{"compound": "TiPtSTe3", "space_group": "Pm", "method": "vdW-DF2", "density of states within about 0.2 eV of the Fermi energy [states/eV per atom]": 0.188}
{"compound": "InGaS₂", "space_group": "C2/c", "method": "DFT (PBEsol)", "shear sound speed (polycrystalline) [km s⁻¹]": 1.560, "θ_D from elastic constants [K]": 181.6}
{"compound": "PdTeO3", "space_group": "P21/m", "system": "+0.5% biaxial strain in the (001) plane", "method": "GW (G0W0 from r²SCAN)", "calculated bandgap energy [eV]": 1.84}
{"compound": "Nb₄Pt", "space_group": "I4/m", "method": "DFT (PBEsol)", "elastic modulus C33 [GPa]": 297.6, "elastic modulus C44 [GPa]": 71.31, "max. Γ phonon freq. (computed cell) [1/cm]": 257.4, "Poisson's ratio (Voigt–Reuss–Hill average)": 0.337, "polycrystalline longitudinal sound velocity [km s⁻¹]": 5.290, "shear sound speed (polycrystalline) [km s⁻¹]": 2.621}
{"compound": "Eu2O2Se", "space_group": "P-3m1", "system": "-3% uniaxial strain along [11-20]", "method": "DFT (r2SCAN)", "lowest zone-centre optic mode frequency (negative when imaginary) [1/cm]": 97.88}
{"compound": "In₂Ga₂STe₃", "space_group": "P3m1", "system": "ε_biax = +1.5% in the (0001) plane", "method": "r²SCAN+D3(BJ)", "unit-cell edge length a [Å]": 4.146, "cell length c [Å]": 16.84, "calculated density [g/cm³]": 5.192, "mean nearest-neighbor separation [Å]": 2.627, "shortest bond length from Ga to its first coordination sphere [Å]": 2.431, "maximum distance from Ga to its first-shell neighbors [Å]": 2.688}
{"compound": "BiSbSeTe₂", "space_group": "C2/m", "method": "rVV10", "remark": "without LO-TO splitting", "highest optical phonon frequency at Γ [1/cm]": 156}
{"compound": "AgLaCuGa2", "space_group": "I-4m2", "method": "DFT (PBEsol)", "in-plane ρλ product [10⁻¹⁶ Ω m²]": 12.98, "c-axis resistivity–mean free path product [10⁻¹⁶ Ω m²]": 9.534, "Poisson's ratio (Voigt–Reuss–Hill average)": 0.344, "polycrystalline longitudinal sound velocity [km s⁻¹]": 4.149, "shear sound speed (polycrystalline) [km s⁻¹]": 2.022, "θ_D from elastic constants [K]": 252.3}
{"compound": "Pb₄Ge₂SeTe₅", "space_group": "P3m1", "method": "TASK", "reciprocal of the direction-averaged inverse hole effective mass [m_0]": 0.138}
{"compound": "CdSn₃O₄", "space_group": "Amm2", "method": "r²SCAN+rVV10", "remark": "doubtful: it includes the strain energy of another functional's geometry", "formation energy [eV/atom]": -1.37}
{"compound": "Na₂NiZnO₄", "space_group": "P2/m", "method": "DFT (r2SCAN)", "shortest bond length from Ni to its first coordination sphere [Å]": 1.911, "maximum distance from Ni to its first-shell neighbors [Å]": 1.926}
{"compound": "Pt₃Rh", "space_group": "Pm-3m", "method": "hybrid DFT (HSE06)", "calculated bandgap energy [eV]": 0.00}
{"compound": "Tl₂LiAgThO₄", "space_group": "Cm", "method": "DFT (r2SCAN)", "formation energy [eV/atom]": -1.87}
{"compound": "Ag₃TaTe₄", "space_group": "P-43m", "method": "DFT (r2SCAN)", "formation energy [eV/atom]": -0.27}
{"compound": "Cd₄SnGeO₈", "space_group": "C2/m", "method": "r²SCAN+D3(BJ)", "remark": "doubtful", "direction-averaged optical dielectric constant": 4.495, "directionally averaged long-wavelength refractive index": 2.120}
{"compound": "SnSiGe₂S₄Se₄", "space_group": "C2/m", "method": "DFT (LDA)", "density of states within about 0.4 eV of the Fermi energy [states/eV per atom]": 0.238}
{"compound": "BaMg₂Cu₂", "space_group": "I4/mmm", "system": "-1.5% uniaxial deformation along [001]", "method": "PET-OMat-S (machine-learned potential)", "remark": "without LO-TO splitting", "highest optical phonon frequency at Γ [1/cm]": 227}
{"compound": "IrSn", "space_group": "Cmcm", "experiment": "IrSn (P63/mmc): volume 19.05 Å³/atom (diffraction)", "method": "DFT (r2SCAN)", "volume [Å3/atom]": 19.4}
{"compound": "InGa₂Zn", "space_group": "Pmmm", "method": "r²SCAN+SOC", "remark": "doubtful: it includes the strain energy of another functional's geometry", "formation energy [eV/atom]": 0.09}
{"compound": "Hf₃Al₂B₄", "space_group": "R32", "system": "-1.6% uniaxial deformation along [1-100]", "method": "DFT (PBEsol)", "calculated bandgap energy [eV]": 0.00}
{"compound": "Al₂Se₃", "space_group": "Imm2", "method": "DFT (r2SCAN)", "remark": "without LO-TO splitting", "highest optical phonon frequency at Γ [1/cm]": 418}
{"compound": "BaVNiAs₂", "space_group": "I-4m2", "method": "SevenNet-0 (machine-learned potential)", "remark": "without LO-TO splitting", "highest optical phonon frequency at Γ [1/cm]": 218}
{"compound": "Sc2AuGa3", "space_group": "P3m1", "method": "PET-OMat-S (machine-learned potential)", "elastic modulus C44 [GPa]": 59.57, "Poisson's ratio (Voigt–Reuss–Hill average)": 0.257, "polycrystalline longitudinal sound velocity [km s⁻¹]": 4.581, "shear sound speed (polycrystalline) [km s⁻¹]": 2.619, "θ_D from elastic constants [K]": 326.6}
{"compound": "Na2ThBr3Cl3", "space_group": "P31m", "method": "rVV10", "remark": "doubtful", "electron effective mass m* [m_0]": 9.06}
{"compound": "InScO₃", "space_group": "R3c", "method": "DFT (r2SCAN)", "K_0 [GPa]": 181}
{"compound": "In2Al2P3As", "space_group": "P-4m2", "system": "-1.5% uniaxial strain along [110]", "method": "hybrid DFT (HSE06)", "unit-cell edge length a [Å]": 4.032, "cell length c [Å]": 11.54, "calculated density [g/cm³]": 3.997, "mean nearest-neighbor separation [Å]": 2.456, "shortest bond length from Al to its first coordination sphere [Å]": 2.394, "maximum distance from Al to its first-shell neighbors [Å]": 2.405}
{"compound": "TaNb3Pt", "space_group": "Cmmm", "method": "DFT (r2SCAN)", "volume [Å3/atom]": 17.4}
{"compound": "Fe3Ge", "space_group": "Pm-3n", "experiment": "Fe3Ge (P63/mmc): net moment 1.64 μB/atom (give or take 0.09, at 5 K, by vibrating-sample magnetometry, on a polycrystal)", "method": "hybrid DFT (HSE06)", "total magnetic moment per atom [μB/atom]": 2.10}
{"compound": "Ta₂VB₄", "space_group": "Immm", "method": "DFT (PBEsol)", "formation energy [eV/atom]": -0.80}
{"compound": "Ti₃RuCN₃", "space_group": "Pmm2", "method": "GFN1-xTB (tight binding)", "volume [Å3/atom]": 9.2}
{"compound": "hexagonal β-CuCNS", "system": "ε_biax = +0.5% in the (10-10) plane", "experiment": "unstrained CuCNS (β, 2H, P63mc): a = 3.856, c = 10.97 Å (single crystal, X-ray diffraction); unstrained CuCNS (phase not stated): density 2.85 g/cm³ (288 to 298 K)", "method": "DFT (r2SCAN)", "cell length c [Å]": 10.97, "calculated density [g/cm³]": 2.965, "mean nearest-neighbor separation [Å]": 1.470, "shortest bond length from Cu to its first coordination sphere [Å]": 1.887, "maximum distance from Cu to its first-shell neighbors [Å]": 1.887, "perpendicular strain ε_⊥ along the (10-10) normal [%]": -0.589}
{"compound": "half-Heusler TiIrSb", "space_group": "F-43m", "method": "DFT (PBEsol)", "remark": "without LO-TO splitting", "highest optical phonon frequency at Γ [1/cm]": 229}